Simulation summary

half-Heusler MgCuSb ((001) in-plane biaxial strain of +1.5%) was studied in PBE, where its density of states within about 0.2 eV of the Fermi level equals 0.157 states/eV per atom, its mean Fermi velocity equals 6.454 10⁵ m/s, its energy relative to the unstrained cell equals 2.748 meV/atom and its mean in-plane stress, positive in tension equals 1.508 GPa.
ordered AlP0.25As0.5Sb0.25 (No. 156) was studied in PBEsol, where its lowest optical phonon at the zone centre (negative if imaginary) equals 44.82 cm⁻¹.
Within PBE, NbSiC2 (P63mc) (remark: doubtful: it includes the strain energy of another functional's geometry) is found to have a formation energy of 0.11 eV per atom.
Within MACE-MPA-0 (machine-learned potential), omega-phase Ti is found to have a lowest optical phonon at the zone centre (negative if imaginary) of 86.36 cm⁻¹.
Within PBE, a freestanding sheet of WS2 is found to have a lowest optical phonon at the zone centre (negative if imaginary) of 286.8 cm⁻¹.
Co3S4 (Fd-3m) was studied in RPBE, where its density of states within about 0.4 eV of the Fermi level equals 0.682 states/eV per atom.
Measurements on Mg0.5Zn0.5O (alloy, P63mc) find a band gap of 4.5 eV (film). ordered Mg0.5Zn0.5O (No. 156) ((0001) in-plane biaxial strain of +3.6%) was studied in HSE06@PBE, where its calculated smallest direct gap equals 3.338 eV.
Within LDA (VWN), AlBN2 (No. 187) (under an applied pressure of 3 GPa) is found to have a calculated band gap of 1.97 eV.
NiPtAg6Cu8 (No. 6) was studied in PBEsol, where its shortest distance from Pt to its first shell of neighbours equals 2.558 Å and its longest distance from Pt to its first shell of neighbours equals 2.804 Å.
ordered Ta0.5Nb0.5Fe2In (No. 166) ((0001) in-plane biaxial strain of -1.2%) was studied in PBE, where its energy relative to the unstrained cell equals 5.235 meV/atom and its mean in-plane stress, positive in tension equals -4.644 GPa.
Na4SiGeO6 (Cm) (at 3 GPa) was studied in PBE+D3(BJ), where its calculated band gap equals 3.43 eV.
Within PBEsol, Ca2HgGa2O6 (No. 166) (remark: doubtful) is found to have a hole mass (harmonic mean over directions) of 1.294 m_e.
Within PBE, ordered Ge1.5Si1.5N4 (No. 146) ((0001) in-plane biaxial strain of +0.75%) is found to have a volume of 10.8 Å³ per atom.
Within PBE, MgCuPBr (No. 123) is found to have a formation energy of -0.25 eV per atom.
Within PBE, Co2Rh (No. 164) is found to have a volume of 12.2 Å³ per atom.
Co2NiIn (No. 139) ((001) in-plane biaxial strain of +2.4%) was studied in r2SCAN, where its net magnetic moment equals 0.97 μB per atom.
CsNaNiF4 (I4mm) was studied in vdW-DF-cx, where its largest spin moment on one atom equals 1.681 μB.
ordered Ga0.75Al0.25As (No. 38) (under an applied pressure of 8 GPa) was studied in PBE, where its lattice constant a equals 3.945 Å, its lattice constant b equals 7.882 Å, its lattice constant c equals 11.13 Å, its density equals 5.144 g/cm³, its mean distance to the nearest neighbour equals 2.409 Å and its shortest distance from Al to its first shell of neighbours equals 2.403 Å.
CsRbAu2 (Fm-3m) was studied in rev-vdW-DF2, where its Poisson's ratio (Hill average) equals 0.263, its longitudinal speed of sound in a polycrystal equals 1.919 km/s, its transverse speed of sound in a polycrystal equals 1.089 km/s and its elastic Debye temperature equals 109.1 K.
Ba2CuCo2O5 (No. 71) was studied in r2SCAN, where its net magnetic moment equals 0.00 μB per atom.
Within PW91, CuAu-I-type GaSb0.5As0.5 ((100) in-plane biaxial strain of +0.75%) is found to have a lowest optical phonon at the zone centre (negative if imaginary) of 65.21 cm⁻¹.
Within r2SCAN+rVV10, Ca2Bi2Se5 (No. 164) (remark: doubtful: it includes the strain energy of another functional's geometry) is found to have a formation energy of -1.26 eV per atom.
Mo3VS7Se (No. 156) (under biaxial strain of -1.5% in the (0001) plane, other dimensions fixed) was studied in LDA, where its calculated band gap equals 0.00 eV.
Within r2SCAN, Si5Ge7P16 (P1) is found to have a mean electron effective mass of 0.37 electron masses.
MnCoNi6 (No. 123) (uniaxial strain ε = +1.5% along [001]) was studied in PBE, where its lattice constant a equals 3.526 Å, its lattice constant c equals 7.219 Å, its density equals 8.621 g/cm³, its mean distance to the nearest neighbour equals 2.493 Å, its shortest distance from Ni to its first shell of neighbours equals 2.492 Å and its longest distance from Ni to its first shell of neighbours equals 2.554 Å.
Within PBEsol, Hf2Mo2CN3 (No. 166) is found to have a formation energy of -0.90 eV per atom.
Within RPBE, hexagonal-diamond Ge (ε = +3% along [11-20], all other strain components zero) is found to have an energy relative to the unstrained cell of 7.339 meV/atom and a uniaxial stress, positive in tension of 3.183 GPa.
Within PET-OMat-S (machine-learned potential), IrNi3Si4 (No. 6) is found to have a bulk modulus of 176 GPa.
As measured, SiC (R3m) has a volume of 10.35 Å³/atom (diffraction). SiC (No. 187) was studied in PET-MAD-S 1.6 (machine-learned potential), where its volume equals 8.7 Å³ per atom.
Within MACE-MPA-0 (machine-learned potential), V6OsGe (No. 200) (uniaxial strain ε = +3% along [110]) is found to have a volume of 13.5 Å³ per atom.
CuAu-I ordered InGaAs2 (P-4m2) (+3% uniaxial strain along [110]) was studied in PBE, where its mean transverse strain equals -0.939 %.
TiTaRuCo (No. 47) (constrained to the TiTaRuAl lattice) was studied in PBEsol, where its net magnetic moment equals 0.38 μB per atom.